- SrAu5 (P6/mmm): TPSS D(E) averaged from about 0.4 eV below to about 0.4 eV above EF 0.365 states/eV per atom
- ScPtIn (P31m), neutral In-on-Sc antisite, 27-atom cell: GGA-PBE D(E) averaged from about 0.4 eV below to about 0.4 eV above EF 0.520 states/eV per atom
- TiSi (Cmmm): DFT-LDA D(E) averaged from about 0.4 eV below to about 0.4 eV above EF 0.594 states/eV per atom
- Hf1 Se4 Sn1, two-dimensional structure: revPBE D(E) averaged from about 0.4 eV below to about 0.4 eV above EF 0.197 states/eV per atom
- IrO2 (P42/mnm), Sb substituting for Ir, 12.5% Sb: MS2 D(E) averaged from about 0.4 eV below to about 0.4 eV above EF 0.410 states/eV per atom
- face-centered cubic palladium, Ga_Pd, 1/27 substitution: GGA-PBE (remark: doubtful) D(E) averaged from about 0.4 eV below to about 0.4 eV above EF 1.422 states/eV per atom
- C2 Mo1 Si1 (No. 186), Ga_Si, 1/8 substitution: GGA-PBEsol D(E) averaged from about 0.4 eV below to about 0.4 eV above EF 0.434 states/eV per atom
- O4 Pt1 Rh1 (No. 65), Bi_Rh, 1/4 substitution: LAK D(E) averaged from about 0.4 eV below to about 0.4 eV above EF 0.402 states/eV per atom
- S3 Se1 Ta2 Te4 W2 (No. 156): DFT-LDA D(E) averaged from about 0.4 eV below to about 0.4 eV above EF 0.502 states/eV per atom
- Co1 Ni3 Si8 (No. 65), Au_Ni (site 1 of 2), 1/6 substitution: GGA-PBEsol D(E) averaged from about 0.4 eV below to about 0.4 eV above EF 0.267 states/eV per atom
- LaRh3B (Pm-3m), P substituting for B, 1 in 8: RPBE (remark: doubtful) D(E) averaged from about 0.4 eV below to about 0.4 eV above EF 0.466 states/eV per atom
- In2BiP (P4mm): GGA-PBEsol D(E) averaged from about 0.4 eV below to about 0.4 eV above EF 0.301 states/eV per atom, ΔH_mix relative to InBi (P4/nmm) and InP (P4/nmm) 40.39 meV per atom
- ordered PtGe₀.₁₂₅Si₀.₈₇₅ (No. 6), As_Si (site 1 of 5), doped with 7.14% arsenic: GGA-PBEsol D(E) averaged from about 0.4 eV below to about 0.4 eV above EF 0.270 states/eV per atom
- monoclinic cobalt diantimonide (No. 14): GGA-PBEsol D(E) averaged from about 0.4 eV below to about 0.4 eV above EF 0.275 states/eV per atom
- Mo2 N3 Ta1 (No. 25), neutral Mo_Ta, supercell of 24 atoms: GGA-PBE D(E) averaged from about 0.4 eV below to about 0.4 eV above EF 0.474 states/eV per atom
- ordered Ge₀.₁₂₅Si₀.₈₇₅ (No. 146), Sb_Ge, 1/4 substitution: DFT-LDA (remark: doubtful) D(E) averaged from about 0.4 eV below to about 0.4 eV above EF 0.186 states/eV per atom
- C5 Ge1 Si5 Sn1 (No. 8): DFT-LDA D(E) averaged from about 0.4 eV below to about 0.4 eV above EF 0.148 states/eV per atom
- Mo1 S2 Se2 Ti1 (No. 156): DFT-LDA D(E) averaged from about 0.4 eV below to about 0.4 eV above EF 0.309 states/eV per atom
- Al1 In5 Pt3 (No. 156), neutral V_Al, supercell of 36 atoms: GGA-PBEsol D(E) averaged from about 0.4 eV below to about 0.4 eV above EF 0.395 states/eV per atom
- As1 B2 Ga2 N2 Sb1 (No. 6): vdW-DF-cx D(E) averaged from about 0.4 eV below to about 0.4 eV above EF 0.059 states/eV per atom
- ordered Ba₀.₅Ca₀.₅Al₄ (No. 65), K_Ba, 1/4 substitution: WC D(E) averaged from about 0.4 eV below to about 0.4 eV above EF 0.287 states/eV per atom
- TiTaO4 (I41md): BLYP D(E) averaged from about 0.4 eV below to about 0.4 eV above EF 0.444 states/eV per atom, near-EF spin polarization 62.51 %, maximum spin magnetic moment on a single atom 0.740 μ_B
- Cu1 Ga1 S1 Se1 (No. 156), As_S, doped with 25% arsenic: BLYP D(E) averaged from about 0.4 eV below to about 0.4 eV above EF 0.194 states/eV per atom
- Mn3CuN (R-3m): AM05 (remark: not the ground state) D(E) averaged from about 0.4 eV below to about 0.4 eV above EF 1.165 states/eV per atom, near-EF spin polarization -5.64 %, maximum spin magnetic moment on a single atom 1.674 μ_B; vs observed: Mn3CuN (tetragonal, P4/mmm): ordered moment = 1.12 μB (for Mn, Mn III site, approximate)
- CoAl (R-3m): GGA-PBE (remark: doubtful) D(E) averaged from about 0.4 eV below to about 0.4 eV above EF 0.446 states/eV per atom
- orthorhombic tungsten ditelluride, I_Te (site 1 of 4), doped with 12.5% iodine: r²SCAN+rVV10 D(E) averaged from about 0.4 eV below to about 0.4 eV above EF 0.271 states/eV per atom
- Ir3Ni2PtCu3 (P31m): GGA-PBEsol D(E) averaged from about 0.4 eV below to about 0.4 eV above EF 1.184 states/eV per atom, near-EF spin polarization -12.52 %, maximum spin magnetic moment on a single atom 0.519 μ_B
- fcc aluminum: GGA-PBE D(E) averaged from about 0.4 eV below to about 0.4 eV above EF 0.407 states/eV per atom, polarization-averaged intraband plasma energy 12.42 eV, direction-averaged ρλ 5.048 10⁻¹⁶ Ω m²; vs observed: plasma energy = 14.98 eV, product of resistivity and mean free path = 7.6 10⁻¹⁶ Ω m² (single crystal, by Fuchs' model, residual resistivity against thickness)
- B2 Ga4 P5 Sb1 (No. 156): r²SCAN+D3(BJ)-ATM D(E) averaged from about 0.4 eV below to about 0.4 eV above EF 0.095 states/eV per atom
- ZrMo2N3 (P6322): DFT-LDA D(E) averaged from about 0.4 eV below to about 0.4 eV above EF 0.402 states/eV per atom
- In1 Sc1 Se4 Sn1 (No. 22): r²SCAN D(E) averaged from about 0.4 eV below to about 0.4 eV above EF 0.202 states/eV per atom
- C2 Hf1 N3 Zr4 (No. 8): GGA-PBE D(E) averaged from about 0.4 eV below to about 0.4 eV above EF 0.260 states/eV per atom